Formula & Space group & Case & experiment & Functional & Remark & Result \\
\hline
Ti2VCN2 & P-3m1 & - & - & SevenNet-0 (machine-learned potential) & - & lowest zone-center optical phonon frequency (negative if imaginary) 105.0 1/cm \\
YGa2 & P6/mmm & - & volume = 21.05 Å³/atom (diffraction) & WC & - & atomic volume 20.3 Å³/atom \\
CdI2-type GeS2 & - & - & GeS2 (amorphous, glass): optical gap = 3.2 eV (approximate) & DFT-HSE06 & - & calculated bandgap 1.39 eV \\
TaHf2ZrSi8 & C222, #21 & - & - & WC & doubtful: it includes the strain energy of another functional's geometry & E_form -0.60 eV/atom \\
AlGa2PAs2 & Cm, #8 & (001)-plane biaxial strain: +2%, cell clamped out of plane & - & DFT-PBEsol & - & CBM effective mass 0.07 m0 \\
CuO & P4_2/mmc, #131 & - & CuO (C2/c): volume = 10.13 Å³/atom (diffraction) & DFT-PBE & - & atomic volume 11.2 Å³/atom \\
MgBaAs & I4/mmm, #139 & - & - & SCAN & - & average DOS within approximately ±0.2 eV of the Fermi level 0.537 states/eV per atom \\
Ga2CS & P3m1, #156 & +1% (0001) biaxial strain & - & PET-OMAD-S (machine-learned potential) & without LO-TO splitting & highest phonon wavenumber at q = 0 (without LO–TO splitting) 617 1/cm \\
Li2MnCl4 & Fmmm & +3% biaxial strain in the (001) plane, other dimensions held & - & DFT-PBE & - & net magnetization 0.00 μ_B/atom \\
Sn2GaGd & I-42d, #122 & - & - & PBE+U & - & maximum site-projected spin moment 6.930 Bohr magnetons \\
Al2RhIr & P4/mmm, #123 & -1% (001) biaxial strain & - & DFT-PBEsol & - & average DOS within approximately ±0.2 eV of the Fermi level 0.324 states/eV per atom; average electron speed at the Fermi level 4.164 10⁵ m/s; strain energy 2.953 meV per atom; mean biaxial stress (tension positive) -3.213 GPa \\
PbSiC2 & R3m, #160 & (0001)-plane biaxial strain: -3%, cell clamped out of plane & - & DFT-PBE & - & ⟨dNN⟩ 1.952 Å; shortest Si–neighbor distance in the first coordination shell 1.827 Å; longest Si bond length in the first coordination shell 1.991 Å \\